Computed values

Compound & Space group & System & experiment & Method & Result \\
\hline
half-Heusler yttrium platinum bismuthide & - & substitutional Sb impurity at the Bi site (Sb$_{\mathrm{Bi}}$), 1 of 8 replaced & - & r2SCAN & a-axis length 6.691 Å; average bond length at the dopant site (4 nearest neighbors) 2.837 Å; change in cell volume per atom -0.673 % \\
CdZnSSe & P3m1 & Sb substituting for Se (next to 1 Cd and 3 Zn), 1 in 8 & - & LDA & a-axis length 3.988 Å; cell length c 13.40 Å; average bond length at the dopant site (4 nearest neighbors) 2.582 Å; change in cell volume per atom 1.112 % \\
WMoS$_{2}$Se$_{2}$ & P-6m2 & substitutional Br impurity at the S site (Br$_{\mathrm{S}}$), 1 of 8 replaced & - & PBE+D3(BJ) & a-axis length 3.218 Å; cell length c 12.53 Å; average bond length at the dopant site (3 nearest neighbors) 2.648 Å; change in cell volume per atom 1.092 % \\
W$_{2}$S$_{3}$Se & P3m1 & - & - & rev-vdW-DF2 & a-axis length 3.202 Å; cell length c 12.58 Å \\
HfZr$_{3}$CN$_{3}$ & P3m1 & substitutional P impurity at the C site (P$_{\mathrm{C}}$), 1 of 4 replaced & - & r2SCAN & a-axis length 3.222 Å; cell length c 11.13 Å; average bond length at the dopant site (6 nearest neighbors) 2.449 Å; change in cell volume per atom 2.621 % \\
beta-aluminum trifluoride & - & substitutional Cd impurity at the Al site (Cd$_{\mathrm{Al}}$) (site 1 of 2), 1 of 6 replaced & - & PBEsol & a-axis length 7.107 Å; b-axis length 12.20 Å; cell length c 7.238 Å; average bond length at the dopant site (6 nearest neighbors) 2.115 Å; change in cell volume per atom 4.181 % \\
Mg2GeHfO6 & R3 & Al substituting for Hf, 1 in 4 & - & r2SCAN & a-axis length 5.090 Å; cell length c 13.80 Å; average bond length at the dopant site (6 nearest neighbors) 1.938 Å; change in cell volume per atom -1.833 % \\
CuGaSTe & R3m & - & - & PBEsol & a-axis length 3.975 Å; cell length c 19.65 Å; crystal density 5.426 g/cm3; mean nearest-neighbour (NN) spacing 2.360 Å; min. internuclear distance 2.241 Å \\
Ti$_{2}$Mo$_{2}$C$_{3}$Si & P6$_{3}$/mmc & - & - & PBE & a-axis length 3.075 Å; cell length c 22.82 Å \\
Na$_{2}$HgSn & F-43m & substitutional Ag impurity at the Hg site (Ag$_{\mathrm{Hg}}$), 1 of 8 replaced & - & PBEsol & a-axis length 7.175 Å; average bond length at the dopant site (8 nearest neighbors) 3.054 Å; change in cell volume per atom -1.186 % \\
Sc$_{2}$YN$_{3}$ & P-3m1 & - & - & PBEsol & a-axis length 3.256 Å; cell length c 7.974 Å \\
NbGe2 & P3212 & - & - & PBEsol & a-axis length 4.940 Å; cell length c 6.751 Å \\
lithium peroxide & P-62m & substitutional Cl impurity at the O site (Cl$_{\mathrm{O}}$) (site 2 of 2), 1 of 18 replaced & - & PBEsol & a-axis length 5.460 Å; cell length c 4.536 Å; average nearest-neighbor distance at the doped site 2.314 Å; change in cell volume per atom 21.21 % \\
GaAlAs$_{2}$ & P3m1 & substitutional Ge impurity at the Al site (Ge$_{\mathrm{Al}}$) (site 2 of 3), 16.7% Ge doping & - & r2SCAN & a-axis length 4.026 Å; cell length c 19.68 Å; average bond length at the dopant site (4 nearest neighbors) 2.468 Å; change in cell volume per atom 0.862 % \\
titanium mononitride & - & substitutional C impurity at the N site (C$_{\mathrm{N}}$), 1 of 16 replaced & - & PBEsol & a-axis length 4.209 Å; average bond length at the dopant site (6 nearest neighbors) 2.090 Å; change in cell volume per atom 0.371 % \\
wurtzite boron nitride & - & substitutional S impurity at the N site (S$_{\mathrm{N}}$), 1 of 36 replaced & - & PBE & a-axis length 2.572 Å; cell length c 4.258 Å; average bond length at the dopant site (4 nearest neighbors) 1.796 Å; change in cell volume per atom 2.150 % \\
TaNbP$_{2}$ & Cm & substitutional Zr impurity at the Nb site (Zr$_{\mathrm{Nb}}$) (site 1 of 3), 1 of 9 replaced & - & r2SCAN & a-axis length 15.24 Å; b-axis length 3.334 Å; cell length c 10.04 Å; average bond length at the dopant site (6 nearest neighbors) 2.591 Å; change in cell volume per atom 0.902 % \\
GeSiO$_{4}$ & P2$_{1}$ & - & - & PBEsol & a-axis length 4.991 Å; b-axis length 5.028 Å; cell length c 7.027 Å; crystal density 3.102 g/cm3; mean nearest-neighbour (NN) spacing 1.666 Å; angle between the a and c axes of the conventional cell 90.24 ° \\
CaAgP & P-62m & substitutional Zn impurity at the Ag site (Zn$_{\mathrm{Ag}}$), 1 of 9 replaced & - & PBEsol & a-axis length 6.899 Å; cell length c 4.169 Å; average bond length at the dopant site (12 nearest neighbors) 2.971 Å; change in cell volume per atom -0.192 % \\
Hf7TiC4N4 & Pmm2 & W substituting for Hf (site 5 of 5), 1 in 14 & - & PBE & a-axis length 3.227 Å; b-axis length 9.033 Å; cell length c 6.456 Å; average bond length at the dopant site (6 nearest neighbors) 2.255 Å; change in cell volume per atom -1.063 % \\
WReSe$_{4}$ & P-1 & - & - & PBE+D3(BJ) & a-axis length 6.588 Å; b-axis length 6.701 Å; cell length c 6.713 Å; crystal density 9.256 g/cm3; mean nearest-neighbour (NN) spacing 2.519 Å; mean layer spacing 6.390 Å \\
WMoO$_{2}$S$_{2}$ & P-6m2 & substitutional F impurity at the S site (F$_{\mathrm{S}}$), 1 of 8 replaced & - & PBE+D3(BJ) & a-axis length 2.952 Å; cell length c 11.11 Å; average bond length at the dopant site (3 nearest neighbors) 2.229 Å; change in cell volume per atom -2.516 % \\
Ge$_{7}$Sn & P3m1 & - & - & PBEsol & a-axis length 4.090 Å; cell length c 13.41 Å \\
Si$_{2}$CGe & P3m1 & - & - & PBEsol & a-axis length 3.439 Å; cell length c 11.76 Å \\
In$_{2}$GaAlP$_{4}$ & P3m1 & - & - & PBE & a-axis length 4.042 Å; cell length c 13.34 Å \\
BaNCSCl & P21/m & As substituting for C, 12.5% As & - & PBEsol & a-axis length 5.908 Å; b-axis length 4.602 Å; cell length c 8.608 Å; average nearest-neighbor distance at the doped site 1.696 Å; change in cell volume per atom 1.417 % \\
Bi13O20 & I23 & - & a = 10.25 Å (diffraction) & r2SCAN & a-axis length 10.32 Å \\
aluminium arsenate & I-4 & - & AlAsO4 (trigonal, P3121): density = 3.36 g/cm³ (293 K, X-ray density) & PBEsol & a-axis length 5.124 Å; cell length c 7.561 Å; crystal density 2.775 g/cm3; mean nearest-neighbour (NN) spacing 1.706 Å; mean interatomic distance between arsenic and its 4 nearest neighbouring atoms 1.696 Å \\
In5P3Sb2 & I-4m2 & - & - & PBEsol & a-axis length 4.339 Å; cell length c 30.63 Å; crystal density 5.244 g/cm3; mean nearest-neighbour (NN) spacing 2.621 Å; min. internuclear distance 2.581 Å \\
NbMoN$_{2}$ & P6$_{3}$/mmc & substitutional Pb impurity at the Nb site (Pb$_{\mathrm{Nb}}$), 1 of 8 replaced & - & PBE & a-axis length 2.897 Å; cell length c 11.87 Å; average bond length at the dopant site (6 nearest neighbors) 2.502 Å; change in cell volume per atom 3.065 % \\
HfSn$_{3}$O$_{8}$ & P2/m & - & - & PBE & a-axis length 4.847 Å; b-axis length 3.233 Å; cell length c 9.686 Å \\
MgZnO$_{2}$ & Ama2 & substitutional In impurity at the Zn site (In$_{\mathrm{Zn}}$) (site 1 of 2), 1 of 8 replaced & - & PBE & a-axis length 6.633 Å; b-axis length 8.003 Å; cell length c 7.937 Å; average bond length at the dopant site (4 nearest neighbors) 2.128 Å; change in cell volume per atom 2.657 % \\